| Formula | Space group | System | Theory | Remark | Average electron effective mass [m₀] | lab value |
|---|---|---|---|---|---|---|
| B2PAs | #122 | uniaxial [001] strain of -0.8% | r2SCAN+rVV10 | - | 0.29 | - |
| ZnMg2CdS4 | #156 | - | PBEsol | - | 0.21 | - |
| ZnTe | F-43m | - | LDA | - | 0.08 | electron mass 0.12 m_e (average weighted mass) |
| C5N4 | R3c | at 2 GPa | r2SCAN+D3(BJ) | - | 1.72 | - |
| SrCaPBr | #160 | - | PBEsol | - | 0.44 | - |
| 2H-gallium arsenide | - | (11-20)-plane biaxial strain: +3% | MS2 | doubtful: the gap is so narrow that the bands may be inverted | 0.03 | unstrained GaAs (zinc blende, F-43m): electron mass 0.067 m_e (literature value) |
| AlSiO3 | #162 | - | r2SCAN | doubtful | 2.43 | - |
| MgLi2I4 | #65 | - | HSE06 | - | 0.45 | - |
| Hg2Pb3S4Se | #119 | - | revTPSS | - | 0.77 | - |
| NaCNS | #57 | - | LDA | - | 1.11 | - |
| orthorhombic tridymite (SiO2) | C2221 | +5.4% shear strain between [001] and [100] | PBEsol | - | 0.55 | SiO2 (amorphous): electron mass 0.5 m_e (film, tunnelling effective mass, thermally grown thin oxide, Fowler-Nordheim tunnelling) |
| C26H10N4S4 | #2 | - | r2SCAN+D3(BJ) | doubtful | 1.39 | - |
| MgSnSSe | - | atomically thin sheet | PBEsol | - | 0.21 | - |
| Cu2ZnSiS4 | Pc | -1% uniaxial strain along [100] | r2SCAN | - | 0.24 | - |
| AgYS2 | #12 | - | r2SCAN | - | 0.81 | - |
| C8H12S4 | #2 | at a pressure of 3 GPa | LDA | - | 1.88 | - |